[DFT-PBEsol] Cd1 Mg1 O3 Zn1 (space group Cm), at 12 GPa: volume = 12 Å³/atom
[PET-OMAD-S (machine-learned potential)] C1 Ta1 (space group P63/mmc): volume = 13 Å³/atom; vs experiment: C1 Ta1 (Fm-3m): volume = 11.04 Å³/atom (diffraction)
[PBE+D4] Cu2 S1 (space group Fm-3m): volume = 14 Å³/atom; vs experiment: Cu2 S1 (P43212): volume = 15.02 Å³/atom (diffraction)
[DFT-PBEsol] Sn4ZnTe5 (space group I4/mmm): volume = 29 Å³/atom